Simulation summary

At the r2SCAN meta-GGA level, ZnLiF3 in #221 (remark: without LO-TO splitting) shows a highest optical phonon frequency at Γ of 716 cm^-1.

According to DFT (PBE), GaZnYO4 in #160 has a hole effective mass (harmonic mean over directions) of 1.677 m_e, a Hill shear modulus of 57.12 GPa, a polycrystalline Young's modulus (Hill) of 151.6 GPa, an elastic modulus C11 of 216.9 GPa and an elastic modulus C12 of 101.8 GPa.

At the rev-vdW-DF2 level, InBN2 in #25 shows a calculated electronic band gap of 0.2 eV.

According to PBE0, SiO2 in #180 has a calculated minimum direct energy gap of 8.313 eV. Experimentally, SiO2 (P42/mnm) has an optical gap of 8.75 eV (single crystal, 290 K, optical absorption threshold).

According to DFT-LDA, W2Ta3N5 in #38 has a formation enthalpy of -1.1 eV per atom.

According to DFT (PBEsol), LiNa5S6 in #38 has a hole effective mass (harmonic mean over directions) of 0.927 m_e.

According to SevenNet-0 (machine-learned potential), ReO3-type WO3 (+0.75% equibiaxial strain in (110)) (remark: without LO-TO splitting) has a highest optical phonon frequency at Γ of 593 cm^-1.

At the MACE-MPA-0 (machine-learned potential) level, B4NPAs2 in #160 shows an elastic modulus C11 of 135.5 GPa, an elastic modulus C12 of 278.7 GPa, an elastic modulus C13 of 104.3 GPa, an elastic modulus C33 of 370.8 GPa and an elastic modulus C44 of 53.32 GPa.

According to DFT (PBE), TaWO5 in Pmma has a density ρ of 8.303 g/cm³, an average nearest-neighbor distance of 1.923 Å, a length of lattice vector a of 7.512 Å, a b lattice parameter of 3.852 Å, a c-axis lattice parameter of 6.148 Å and a mean Ta-site bond distance (CN = 6) of 1.992 Å.

At the rVV10 level, PtPdTe4O10 in #2 shows a formation enthalpy of -0.9 eV per atom.

According to PET-MAD-S 1.6+D3(BJ) (machine-learned potential), Al2GaYN4 in #25 has a V/N of 10 Å3/atom.

At the vdW-DF-C09 level, WAs2 in #139 shows a formation enthalpy of 0.2 eV per atom.

At the r2SCAN meta-GGA level, ordered Al0.25In0.5Ga0.25As in #111 (-0.8% uniaxial strain parallel to [001]) shows a length of lattice vector a of 5.891 Å, a c-axis lattice parameter of 5.864 Å, a density ρ of 5.108 g/cm³, an average nearest-neighbor distance of 2.512 Å, a minimum first-shell distance around Al of 2.476 Å and a longest Al–neighbour distance in the first coordination sphere of 2.476 Å.

According to mBJ, Ti5SiN8 in #216 (+2% biaxial (001) strain at constant perpendicular cell length) has a conduction-band effective mass of 0.45 m_e.

According to DFT (PBE), CsCl-type NiTi has a density of electronic states g(E) within roughly 0.2 eV on either side of the Fermi level of 1.435 states/eV per atom and an average band velocity magnitude at EF of 3.305 10⁵ m/s.

According to PET-OMAD-S (machine-learned potential), Ga2InP2As in #119 has a frequency of the lowest Γ-point optical mode (negative values denote imaginary frequencies) of 65.44 cm^-1.